DFT results

formula & space group & case & experiment & theory & remark & result \\
\hline
monoclinic Ca-Ag-In compound Ca2Ag3In2(100) surface & C2/m, No. 12 & 10.2-Å-thick slab & - & DFT-LDA & - & electron work function 3.13 eV \\
monoclinic Mg-Pd-Au compound Mg2PdAu6(010) surface & C2/m, No. 12 & 7.9-Å-thick slab & - & r2SCAN meta-GGA & - & mean nearest-neighbour distance 2.739 Å; z_max − z_min of the slab's atomic positions 5.893 Å; separation of the closest pair of atoms 2.644 Å \\
monoclinic silver zinc indium selenide AgZnInSe3(010) surface & Cm, No. 8 & 4.1-Å-thick slab & - & BEEF-vdW & doubtful: it includes the strain energy of another functional's geometry & surface energy 0.26 J/m2 \\
orthorhombic Sc5As3Se3 & Pmm2, No. 25 & - & - & r2SCAN meta-GGA & - & V/N 29.9 Å^3/atom \\
NbRuCo4 & F-43m & Al substituting for Co, 1 in 16 & - & PBEsol+DMFT & - & largest local d moment surviving at long times in the paramagnet 0.561 μ_B; maximum equal-time d-shell moment 1.749 μ_B \\
orthorhombic yttrium aluminum carbide YAlC & Cmcm, No. 63 & - & - & PET-OMAD-S (machine-learned potential) & without LO-TO splitting & top zone-centre optical mode 603 cm⁻¹ \\
La2Y3LuO9 & P3m1 & neutral O vacancy (site 8 of 9), 45-atom cell, from the pure elements & - & r2SCAN meta-GGA & - & E_f 7.03 eV \\
tetragonal Sc-Ru-Co compound Sc2RuCo & P4/mmm, No. 123 & - & - & DFT (PBEsol) & - & density of states N(E) averaged over approximately EF ± 0.4 eV 0.746 states/eV per atom \\
tetragonal La3LuO4Bi4S8 & I4mm, No. 107 & - & - & HSE06+D3(BJ) & - & calculated band gap 1.30 eV \\
LaRh2Zn5 & Immm & (010) surface, 11.2 Å film & - & r2SCAN meta-GGA & - & mean nearest-neighbour distance 2.559 Å; z_max − z_min of the slab's atomic positions 9.979 Å; separation of the closest pair of atoms 2.455 Å \\
HfZrW2Ag2 & Imma & - & - & HSE06 hybrid DFT & - & calculated band gap 0.00 eV \\
Ba2LaCu5S6 & C2/m & neutral Xe interstitial, 42-atom cell, from the pure elements & - & HSE06 hybrid DFT & doubtful: it includes the strain energy of another functional's geometry & E_f 5.96 eV \\
monoclinic indium gallium aluminum nitride In3GaAl3N7 & Cm, No. 8 & - & - & DD-PBE0 & - & calculated largest spacing between adjacent energy levels near the Fermi level 2.220 eV; calculated E_gap (HOMO-LUMO) 2.220 eV \\
tetragonal Hf-Ti-Pd compound HfTi3Pd2 & P4mm, No. 99 & - & - & SevenNet-l3i5 (machine-learned potential) & - & bulk elastic modulus 144 GPa \\
orthorhombic hafnium molybdenum germanide HfMoGe(001) surface & Pnma, No. 62 & 12.4-Å-thick slab & - & DFT-LDA & doubtful: it includes the strain energy of another functional's geometry & surface energy 2.47 J/m2 \\
GaAl2N3 & I-4m2 & - & GaAl2N3 (alloy, P63mc): band gap = 4.87 eV (film, optical transmittance and reflectance) & HISS & - & calculated largest spacing between adjacent energy levels near the Fermi level 5.163 eV; calculated E_gap (HOMO-LUMO) 5.163 eV \\
TaNb2Co9 & R-3m & (0001) surface, 18.5 Å film & - & SOGGA & doubtful: it includes the strain energy of another functional's geometry & surface energy 3.06 J/m2 \\
MnCu2In & Fm-3m & (110) surface, 4.3 Å film & - & HSE06 hybrid DFT & - & net spin moment 1.19 μB per atom \\
cubic titanium manganese rhodium germanide TiMnRhGe(110) surface & F-43m, No. 216 & 10.5-Å-thick slab & - & DFT (PBEsol) & - & mean nearest-neighbour distance 2.511 Å; z_max − z_min of the slab's atomic positions 8.638 Å; separation of the closest pair of atoms 2.469 Å \\
YGaGe & P3m1 & - & - & DFT-LDA & doubtful: it includes the strain energy of another functional's geometry & E_f -0.72 eV per atom \\
tetragonal Ti-Ta-Ru-Al compound TiTaRu2Al4 & P4mm, No. 99 & - & - & DFT (PBEsol) & - & density of states N(E) averaged over approximately EF ± 0.4 eV 0.636 states/eV per atom \\
tetragonal Sr2SbBr(101) surface & I4_1/amd, No. 141 & 5.8-Å-thick slab & - & DFT-LDA & - & surface energy 0.51 J/m2 \\
Rb2AcLaS4 & P2/m & Cl substituting for S (next to 2 Ac, 1 La and 3 Rb), 1 in 16 & - & TM & doubtful: it includes the strain energy of another functional's geometry & energy of substitution 0.37 eV \\
Al3PAs2 & I-4m2 & neutral H interstitial, 30-atom cell & - & r2SCAN meta-GGA & - & strong-absorption onset (α = 10 μm⁻¹) 3.368 eV; reflectance (589 nm) 24.96 %; index of refraction n for 589 nm light 2.983; Im(ñ) at 589 nm 0.194; index of refraction n for 193 nm light 1.543; Im(ñ) at 193 nm 2.828 \\